First-principles data

Formula; Symmetry; lab value; Theory; Remark; Volume [Å³/atom]
GaAlS3; C2/m; -; DFT-PBEsol; -; 19.1
cubic C4GeSi3; P-43m; -; DFT-r2SCAN; -; 10.7
cubic HgPt3; Pm-3m; -; DFT-r2SCAN; -; 16.5
Te2MoO9; P-3m1; -; DFT-PBE; -; 13.7
tetragonal Al2CuNi; P4/mmm; -; DFT-PBE; -; 12.6
monoclinic MoSi4W; C2/m; -; RPBE; -; 13.8
BN; P-6m2; BN (F-43m): volume = 5.91 Å³/atom (diffraction); rev-vdW-DF2; -; 8.9
rock-salt CsH; -; volume = 32.40 Å³/atom (diffraction); WC; -; 30.7
monoclinic FeNiPt2; C2/m; -; EAM (force field); -; 12.7
tetragonal Ca2CrMoO8; I-4m2; -; DFT-PBE; doubtful; 14.8
Hf2ZrTiO8; I-4; -; DFT-PBEsol; -; 10.7
Ba4SrAl9; R3m; -; DFT-PBE; -; 27.5